Calculated properties

* spinel cadmium gallium oxide: HSE computed band gap E<sub>g</sub> 3.4 eV; vs measured: band gap 3.5 eV (powder, diffuse reflectance)
* NbPdSi (P-62m, hexagonal): r²SCAN formation energy per atom -0.7 eV atom⁻¹
* Mg<sub>2</sub>Ta<sub>2</sub>Ti (I4/mmm, tetragonal): r²SCAN softest optical mode frequency at q = 0 (negative if unstable) 52.87 cm^-1
* Na<sub>2</sub>MoOBr<sub>5</sub> (I4mm, tetragonal): r²SCAN (remark: not the ground state; doubtful: it relaxed to a cell whose proportions differ from the given one's by over 8%) formation energy per atom -1.4 eV atom⁻¹
* Ga4SeS3 (Cm): M06-SX computed band gap E<sub>g</sub> 2.5 eV
* ordered Ba<sub>0.75</sub>Ca<sub>0.25</sub>Se (Cmmm, orthorhombic), constrained to the Ba<sub>3</sub>CaTe<sub>4</sub> lattice: DD-RSH-CAM+SOC computed band gap E<sub>g</sub> 3.5 eV
* Al<sub>2</sub>Co<sub>3</sub>RhNi<sub>2</sub> (Fmmm, orthorhombic): GGA-PBEsol mean atomic volume 11 Å3/atom
* Cs<sub>2</sub>Na<sub>2</sub>OAt<sub>2</sub> (I4/mmm, tetragonal): r²SCAN lattice parameter a 5.284 Å, c-axis length 18.69 Å, crystal density 4.759 g/cm^3, average nearest-neighbor distance 2.922 Å, mean nearest-neighbour (NN) distance of sodium for a coordination number of 2 2.642 Å
* InGaNAs (P3m1, trigonal): MACE-MPA-0 (machine-learned potential) single-crystal elastic constant C44 29.31 GPa, isotropic Poisson ratio (VRH) 0.324, longitudinal wave speed c<sub>L</sub> in a polycrystal 4.609 km/s, polycrystalline transverse sound velocity 2.351 km/s, elastic-constant Debye temperature T<sub>D</sub> 290.3 K
* YTiIr<sub>2</sub>Al (I-4m2, tetragonal): MACE-MPA-0 (machine-learned potential) G<sub>H</sub> 33.98 GPa, aggregate Young's modulus Y (VRH) 94.15 GPa, single-crystal elastic constant C11 165.7 GPa, single-crystal elastic constant C12 110.5 GPa, single-crystal elastic constant C13 123.4 GPa, single-crystal elastic constant C33 199.5 GPa
* Al3P2As (P3m1): LDA+SOC effective mass of electrons 0.32 mₑ
* CsKNa2Te2 (P-3m1): r²SCAN softest optical mode frequency at q = 0 (negative if unstable) 42.99 cm^-1, average ε<sub>∞</sub> 3.904, long-wavelength index of refraction (isotropic average) 1.976